K2CoZrO4 [I-4]; r2SCAN+U; ρ_calc 3.58 g/cc; ΔE vs. competing phases 56 meV atom⁻¹
NaMnZr2F11 [C2/m, No. 12]; r2SCAN+U; average volume per atom 14.7 Å³ per atom [expt.: volume 14.37 Å³/atom (293 K, diffraction)]
LaLuOSe2 [P2_1/m, No. 11]; r2SCAN+rVV10; ρ_calc 6.83 g/cc; ΔE vs. competing phases 25 meV atom⁻¹; cohesive energy E_c 6.27 eV per atom
CsBaZrF7 [Cmcm, No. 63]; HSE06 hybrid DFT; calculated electronic band gap 8.16 eV
La3Sn2Si [Pnma, No. 62]; r2SCAN meta-GGA; total magnetic moment per atom 0.00 Bohr magnetons per atom
LaHTe [P-6m2, No. 187]; r2SCAN meta-GGA; average volume per atom 23.1 Å³ per atom
potassium orthomolybdate (K2MoO4) [I-42d, No. 122]; r2SCAN meta-GGA; average volume per atom 22.1 Å³ per atom [expt.: K2MoO4 (C2/m): volume 18.21 Å³/atom (diffraction)]
Cs6Gd2I5Cl7 [P1, No. 1]; DFT (PBE); total magnetic moment per atom 0.70 Bohr magnetons per atom
Ti2Nb3Re2Cu [R-3m]; r2SCAN meta-GGA; incompressibility 202 GPa
GdPt3B2 [P6/mmm, No. 191]; r2SCAN meta-GGA; average volume per atom 14.2 Å³ per atom
NbTcO4 [I4_1md, No. 109], double counting: following, kelvin: 600; PBEsol+DMFT at 600 K; magnetic-ion character at the poorer band edge in DMFT, set to 0 if gapless or if a wide band determines the gap 70 %
Th8C [Fm-3m, No. 225]; r2SCAN+rVV10; E_f -0.06 eV per atom
Al3B2P3O12(PO4)2 [I-4, No. 82]; r2SCAN meta-GGA; total magnetic moment per atom 0.00 Bohr magnetons per atom
Li2AuGe [F-43m, No. 216]; DFT (PBE); E_f -0.49 eV per atom
Rb2Co2O5 [Cmce, No. 64]; r2SCAN+U; total magnetic moment per atom 0.00 Bohr magnetons per atom
antifluorite dipotassium hexachlororhenate [Fm-3m, No. 225]; r2SCAN+rVV10; ρ_calc 3.45 g/cc; ΔE vs. competing phases -108 meV atom⁻¹; cohesive energy E_c 3.60 eV per atom [expt.: density 3.34 g/cm³]